Sc4AsP3 in #221 by DFT (PBEsol) -> Hill shear modulus 64.17 GPa, polycrystalline Young's modulus (Hill) 159.0 GPa, highest zone-center phonon frequency of the computed cell 311.6 cm^-1, ΔE_mix vs. Fm-3m ScAs and Fm-3m ScP 9.267 meV atom⁻¹, polycrystalline Poisson's ratio ν (Hill average) 0.238, longitudinal sound speed in the polycrystalline material 6.923 km/s
NbTaMo2 in #65 by PET-OMAD-S (machine-learned potential) -> Hill shear modulus 60.05 GPa, polycrystalline Young's modulus (Hill) 164.5 GPa, polycrystalline Poisson's ratio ν (Hill average) 0.369, longitudinal sound speed in the polycrystalline material 4.950 km/s, S-wave velocity of the polycrystalline material 2.252 km/s, θD^el 297.9 K
SnSi3 in Fmm2 by DFT (PBEsol) -> Hill shear modulus 34.39 GPa, polycrystalline Young's modulus (Hill) 88.53 GPa, polycrystalline Poisson's ratio ν (Hill average) 0.287, empirically estimated Vickers hardness 5.194 GPa, longitudinal sound speed in the polycrystalline material 5.785 km/s, S-wave velocity of the polycrystalline material 3.163 km/s
LaPd2Pb in #123 by PET-OMAD-S (machine-learned potential) -> Hill shear modulus 14.22 GPa, polycrystalline Young's modulus (Hill) 40.40 GPa, highest zone-center phonon frequency of the computed cell 118.9 cm^-1, polycrystalline Poisson's ratio ν (Hill average) 0.421, longitudinal sound speed in the polycrystalline material 3.121 km/s, S-wave velocity of the polycrystalline material 1.154 km/s
GaBAs2 in R3m, +0.8% biaxial strain in the (0001) plane by DFT (PBEsol) -> Hill shear modulus 63.16 GPa, polycrystalline Young's modulus (Hill) 152.9 GPa, C11 166.1 GPa, C12 41.55 GPa, C13 40.34 GPa
Sr2NBr (strontium nitride bromide) in #166 by PET-OMAD-S (machine-learned potential) -> Hill shear modulus 29.02 GPa, polycrystalline Young's modulus (Hill) 72.46 GPa, polycrystalline Poisson's ratio ν (Hill average) 0.248, longitudinal sound speed in the polycrystalline material 4.292 km/s, S-wave velocity of the polycrystalline material 2.483 km/s, θD^el 285.5 K
CaPd2Si2 in #139 by PET-OMAD-S (machine-learned potential) -> Hill shear modulus 41.98 GPa, polycrystalline Young's modulus (Hill) 111.6 GPa, C11 159.5 GPa, C12 58.15 GPa, C13 95.20 GPa, C33 179.4 GPa
AlSb (aluminum antimonide) by DFT (PBEsol) -> Hill shear modulus 28.74 GPa, polycrystalline Young's modulus (Hill) 73.18 GPa, C11 80.38 GPa, C12 40.55 GPa, C44 36.74 GPa; vs experiment: shear modulus = 33 GPa (polycrystal, 298 K), Young's modulus = 79.4 GPa (zincblende, isotropic polycrystal average), C11 = 87.69 GPa (zinc blende, 300 K), C12 = 44.27 GPa (single crystal, 300 K), C44 = 41 GPa
HfWAlC in P-6m2 by PET-OMAD-S (machine-learned potential) -> Hill shear modulus 106.4 GPa, polycrystalline Young's modulus (Hill) 264.1 GPa, C11 298.0 GPa, C12 91.29 GPa, C13 117.6 GPa, C33 280.6 GPa
cubic SrF2 in Fm-3m, at 12 GPa by DFT (PBEsol) -> Hill shear modulus 38.86 GPa, polycrystalline Young's modulus (Hill) 105.7 GPa, C11 179.9 GPa, C12 98.30 GPa, C44 37.63 GPa; vs experiment: SrF2 (Fm-3m) at ambient pressure: Young's modulus = 89 GPa, C11 = 121.6 GPa (300 K, ultrasonic pulse-echo), C12 = 44.6 GPa (single crystal, 298 K, adiabatic), C44 = 31.7 GPa; SrF2 (fluorite, Fm-3m) at ambient pressure: shear modulus = 34.95 GPa (298 K, Hill average of single-crystal constants, ultrasonic pulse)
NaYS2 (sodium yttrium sulfide) in #166 by DFT (PBEsol) -> Hill shear modulus 31.89 GPa, polycrystalline Young's modulus (Hill) 78.55 GPa, C11 111.2 GPa, C12 29.12 GPa, C13 25.32 GPa, C33 69.09 GPa
Sn2GeSi in #115 by GFN1-xTB (tight binding) -> Hill shear modulus 15.83 GPa, polycrystalline Young's modulus (Hill) 43.96 GPa, C11 82.78 GPa, C12 60.32 GPa, C13 55.31 GPa, C33 84.05 GPa
RuCoAl2 in #123 by PET-OMAD-S (machine-learned potential) -> Hill shear modulus 110.9 GPa, polycrystalline Young's modulus (Hill) 278.7 GPa, C11 304.7 GPa, C12 129.6 GPa, C13 132.6 GPa, C33 316.4 GPa
fluorite-type lutetium dihydride in #225 by PET-OMAD-S (machine-learned potential) -> Hill shear modulus 98.34 GPa, polycrystalline Young's modulus (Hill) 227.1 GPa, C11 236.7 GPa, C12 46.00 GPa, C44 100.4 GPa, polycrystalline Poisson's ratio ν (Hill average) 0.155
SrAlSiH in #156 by DFT (PBEsol) -> Hill shear modulus 43.56 GPa, polycrystalline Young's modulus (Hill) 103.3 GPa, C11 152.2 GPa, C12 42.19 GPa, C13 25.08 GPa
wurtzite CdSe in P63mc by DFT (PBEsol) -> Hill shear modulus 14.81 GPa, polycrystalline Young's modulus (Hill) 40.60 GPa, C11 73.00 GPa, C12 44.56 GPa, C13 38.03 GPa; vs experiment: shear modulus = 15.3 GPa, Young's modulus = 50 GPa, C11 = 74.1 GPa, C12 = 45.2 GPa, C13 = 39.3 GPa (at room temperature, on a single crystal)
Ta2Mo3 in #166 by PET-OMat-S (machine-learned potential) -> Hill shear modulus 88.59 GPa, polycrystalline Young's modulus (Hill) 235.6 GPa, C11 344.3 GPa, C12 168.5 GPa, C13 183.0 GPa, C33 316.0 GPa
HfRuN in P3m1 by MACE-MPA-0 (machine-learned potential) -> Hill shear modulus 47.70 GPa, polycrystalline Young's modulus (Hill) 128.8 GPa, C11 192.0 GPa, C12 96.18 GPa, C13 112.0 GPa, C33 293.1 GPa
3R-copper gallium oxide by DFT (PBEsol) -> Hill shear modulus 61.38 GPa, polycrystalline Young's modulus (Hill) 164.0 GPa, C11 243.3 GPa, C12 86.85 GPa, C13 107.0 GPa, C33 496.9 GPa
YGaN2 in #115 by PET-MAD-S 1.6 (machine-learned potential) -> Hill shear modulus 42.76 GPa, polycrystalline Young's modulus (Hill) 116.4 GPa, C11 237.0 GPa, C12 69.45 GPa, C13 123.2 GPa, C33 158.1 GPa
cubic boron arsenide in #216, at 10 GPa by DFT (PBEsol) -> Hill shear modulus 140.5 GPa, polycrystalline Young's modulus (Hill) 334.4 GPa, C11 324.2 GPa, C12 107.3 GPa, C44 167.1 GPa; vs experiment: BAs (cubic, F-43m) at ambient pressure: shear modulus = 128 GPa, Young's modulus = 388 GPa (single crystal), C12 = 79.5 GPa (single crystal, 298 K), C44 = 149 GPa (single crystal, 298 K); BAs (zinc blende, F-43m) at ambient pressure: C11 = 285 GPa (single crystal, surface acoustic waves and picosecond ultrasonics)
W4Al2CN in #164 by PET-MAD-S 1.6 (machine-learned potential) -> Hill shear modulus 107.9 GPa, polycrystalline Young's modulus (Hill) 279.4 GPa, C11 335.0 GPa, C12 174.5 GPa, C13 141.1 GPa, C33 464.9 GPa
Si2P2O in Cmc21 by PET-OMAD-S (machine-learned potential) -> Hill shear modulus 36.32 GPa, polycrystalline Young's modulus (Hill) 79.27 GPa, polycrystalline Poisson's ratio ν (Hill average) 0.091, longitudinal sound speed in the polycrystalline material 5.737 km/s, S-wave velocity of the polycrystalline material 3.847 km/s, θD^el 476.1 K
BaAlSiH in #156 by DFT (PBEsol) -> Hill shear modulus 41.31 GPa, polycrystalline Young's modulus (Hill) 98.59 GPa, C11 136.1 GPa, C12 33.34 GPa, C13 27.60 GPa